Simulation summary

| compound | space group | case | measured | functional | remark | result |
|---|---|---|---|---|---|---|
| Ga₂AlSbAs₂(010) surface | Imm2, No. 44 | 6.3 Å film | - | CHGNet 0.3.0 (machine-learned potential) | - | surface energy 0.3 J/m2 |
| Li₃Ag₃Sn₂ | Pmmm, No. 47 | - | - | DFT (PBEsol) | - | density of states within about 0.4 eV of the Fermi level 0.312 states/eV per atom |
| zincblende boron nitride(110) surface | - | 5.1 Å film | - | PBE0@PBE | - | ionization energy 7.8 eV |
| YNi₂Si₂(100) surface | I4/mmm, No. 139 | 4.0 Å film | - | DFT (LDA) | - | density of states within about 0.2 eV of the Fermi level 0.776 states/eV per atom |
| Cd₂SSe(112̄0) surface | R3̄m, No. 166 | 7.9 Å film | - | DFT (PBEsol) | - | electron affinity 5.1 eV |
| Ge₂BiSbTe₅(010) surface | Cm, No. 8 | 6.2 Å film | - | DFT (PBE) | - | electron affinity 3.8 eV |
| InAlO₃ | C2/m, No. 12 | - | - | LAK | doubtful: it includes the strain energy of another functional's geometry | formation energy -2.7 eV/atom |
| Al₂Si₂O₇(001) surface | C2/c, No. 15 | 13.2 Å film | - | HSE06@PBE | - | calculated band gap 6.6 eV |
| zincblende gallium nitride(110) surface | F4̄3m, No. 216 | 11.1 Å film | GaN (P63mc): ionisation energy 7.5 eV (p-type; sum of electron affinity and band gap) | DFT (PBEsol) | - | ionization energy 5.8 eV |
| ScSbSe₂Te | R3m, No. 160 | two-dimensional (2D) nanosheet, 2 layers | - | DFT (PBE) | doubtful | electron affinity 4.0 eV |
| In4GaP2As3 | R3m | (11-20) surface, 8.4 Å film | - | DFT (PBEsol) | - | calculated smallest direct gap 1.062 eV |
| AlInSb₂ | P4̄m2, No. 115 | - | - | PET-OMAD-S+D3(BJ) (machine-learned potential) | - | bulk modulus 50 GPa |
| Mg₄ZnO₅ | Immm, No. 71 | - | - | HSE06@PBE | - | calculated band gap 5.2 eV |
| strontium plumbate | Imma, No. 74 | - | SrPbO3 (orthorhombic distorted perovskite, Pnma): density 7.79 g/cm³ | DFT (r2SCAN) | - | density 7.629 g/cm³; mean distance to the nearest neighbour 2.235 Å; lattice constant a 5.934 Å; lattice constant b 8.394 Å; lattice constant c 5.993 Å; mean distance from Sr to its 5 nearest neighbours 2.570 Å |
| C1b MnAuSb | - | - | ordered moment 4.2 μB (for Mn) | DFT (r2SCAN) | not the ground state | density of states within about 0.4 eV of the Fermi level 0.261 states/eV per atom; spin polarisation near the Fermi level -11.09 %; largest spin moment on one atom 4.382 μB |
| MgO | Fm-3m | neutral Mg vacancy, 54-atom cell | - | PBEsol+D3(BJ) | - | net spin moment of the cell 1.957 μB; largest spin moment on one atom 0.190 μB |
| PtSe2 | - | sheet | - | hybrid DFT (HSE06) | - | ionization energy 6.1 eV |
| CsGaS₂-mC16 | C2/c, No. 15 | - | - | HSE06@PBE | - | calculated widest gap near the Fermi level 4.116 eV; calculated gap between filled and empty levels 4.116 eV |
| silver | Fm3̄m, No. 225 | neutral silver vacancy, 27-atom cell, from the pure elements | Ag (Fm-3m): vacancy formation energy 25 kcal/mol, or 1.08 eV (average of experimental values) | DFT (r2SCAN) | - | formation energy 0.9 eV |
| half-Heusler LuAuSn | - | - | volume 23.58 Å³/atom (diffraction) | PET-OMAD-S (machine-learned potential) | - | volume 24 Å³/atom |
| MgCdZnO₃(112̄0) surface | P3m1, No. 156 | 5.0 Å film | - | MACE-MPA-0 (machine-learned potential) | - | surface energy 0.9 J/m2 |
| SrZn₂Sb₂(112̄0) surface | P3̄m1, No. 164 | 9.0 Å film | - | DFT (r2SCAN) | - | electron affinity 2.9 eV |
| HgSiCSe | R3m, No. 160 | two-dimensional (2D) nanosheet, 3 layers | - | PBE+D3(BJ) | - | mean distance to the nearest neighbour 2.071 Å; height between the outermost atoms 15.99 Å; mean spacing of the layers 6.348 Å |
| WCoIr | Imma | - | - | PET-OMat-S (machine-learned potential) | - | elastic Debye temperature 383.9 K |